First-principles data

Cd3 Mg3 S5 Se1 (P3m1) by PET-OMAD-S (machine-learned potential) => formation energy -0.99 eV per atom
SnSe2 (Pa-3) by PBEsol => cell volume per atom 28.5 Å³ per atom; vs experimental value: SnSe2 (P-3m1): volume = 25.64 Å³/atom (diffraction)